DFT results

DFT-r2SCAN run on Fe₃Ti [Fm3̄m, No. 225] finished: calculated band gap = 0.0 eV
DFT-HSE06 run on CHAsO [P3m1] finished: calculated band gap = 3.5 eV
DFT-r2SCAN run on AlTa₂C [P3̄m1, No. 164] finished: calculated band gap = 0.0 eV; vs measured: AlTa2C (211 MAX phase, P63/mmc): band gap 0 eV (a metal, no gap)
DFT-HSE06 run on Si₂OI₂ [C2/m, No. 12] finished: calculated band gap = 1.2 eV
DFT-HSE06 run on ZnHgI₄ [I4̄, No. 82] finished: calculated band gap = 2.7 eV
DFT-PBEsol run on Zr6MoSb2 [P-62m] finished: calculated band gap = 0.0 eV
r2SCAN+rVV10 run on NaAgIn4Pb [P4/nmm] finished: calculated band gap = 0.0 eV
DFT-HSE06 run on PON (phosphorus oxynitride) [Ima2, No. 46] finished: calculated band gap = 6.1 eV
DFT-HSE06 run on α-molybdenum ditelluride finished: calculated band gap = 1.1 eV; vs measured: band gap 0.85 eV (ionic gate spectroscopy)
DFT-HSE06 run on Cs3Sb2I6Cl3 [P3m1] finished: calculated band gap = 2.3 eV
DFT-HSE06 run on Ra₂IF₃ [P3̄m1, No. 164] finished: calculated band gap = 5.5 eV
DFT-HSE06 run on Al₂SrP₂ [P6₃/mmc, No. 194] finished: calculated band gap = 0.7 eV
DFT-HSE06 run on Pb₄AuRb₃ [Imm2, No. 44] finished: calculated band gap = 0.5 eV
rev-vdW-DF2 run on SnBrF₃ [I4mm, No. 107] finished: calculated band gap = 1.6 eV
DFT-HSE06 run on Bi₂YO₄Cl [P4/mmm, No. 123] finished: calculated band gap = 2.4 eV; vs measured: band gap 2.5 eV (powder, diffuse reflectance)
DD-r2SCANH with spin-orbit coupling run on B1 barium sulfide finished: calculated band gap = 3.8 eV; vs measured: band gap 3.81 eV (NaCl type, single crystal, 2 K, indirect, X conduction band to Gamma valence band)